DFT results

## MoZrGe₂ [R3̄m, #166], lattice parameters set to ZrTaGe₂ values
PBE results
DOS within ~0.2 eV of E$_{F}$: 0.740 states/eV per atom
average v$_{F}$: 2.833 10⁵ m/s

## AuGa2 [Fm-3m], on the lattice of PtGa2
PBEsol results
single-crystal elastic constant C44: 25.15 GPa
direction-averaged Drude plasma frequency: 7.883 eV
mean ρ$_{0}$ × λ over crystal directions: 10.58 10⁻¹⁶ Ω m²
ν$_{H}$: 0.436
longitudinal acoustic velocity (polycrystalline average): 3.823 km s⁻¹
transverse wave speed c$_{T}$ in a polycrystalline solid: 1.285 km s⁻¹

## YScGaN$_{3}$ [P3m1], -1.5% equibiaxial strain in (0001)
PBEsol results
harmonic average of the effective mass of holes over crystal directions: 0.596 m_0
Voigt–Reuss–Hill shear modulus: 95.29 GPa
VRH-averaged elastic modulus E: 249.1 GPa
single-crystal elastic constant C11: 382.9 GPa
single-crystal elastic constant C12: 157.3 GPa

## TaTiMo [I4mm]
SevenNet-0 (machine-learned potential) results
atomic volume: 16.7 Å^3/atom

## sinoite (disilicon dinitride oxide)
r2SCAN results
effective mass of electrons: 0.46 m_0

## hcp elemental cadmium, -0.8% uniaxial strain parallel to [0001]
PBEsol results
lowest ω$_{opt}$(Γ) (< 0 if imaginary): 37.86 cm^-1
ρ$_{ph}$(300 K) in the ab plane: 8.417 μΩ-cm
phonon resistivity ρ$_{ph}$ parallel to c at T = 300 K: 11.67 μΩ-cm
λ$_{ep}$: 0.549
mean free path l$_{e}$ of conduction electrons at 300 K: 13.86 nm
lab value: unstrained Cd (P63/mmc): resistivity 6.8 μΩ cm (in the basal plane, 298 K), resistivity 7.73 μΩ cm (along c, near 273 K (temperature printed as 237 K)), electron–phonon coupling constant 0.38 (by McMillan's formula, inverted McMillan formula from Tc and the Debye temperature)

## O3-NaCoO2 [R-3m], at 5 GPa
PBEsol results
length of lattice vector a: 2.867 angstrom
c-axis length: 15.16 angstrom
mass density: 5.260 g/cm^3
average nearest-neighbor distance ⟨d$_{NN}$⟩: 2.005 angstrom
distance from cobalt to the closest atom in its first coordination shell: 1.913 angstrom
distance from cobalt to the furthest atom in its first coordination sphere: 1.913 angstrom
lab value: NaCoO2 (O3-type layered, R-3m) at ambient pressure: a = 2.886, c = 15.587 Å (300 K, hexagonal setting, synchrotron powder XRD)

## InTiAlP$_{3}$ [P3m1]
PET-OMat-S (machine-learned potential) results
lowest ω$_{opt}$(Γ) (< 0 if imaginary): 46.93 cm^-1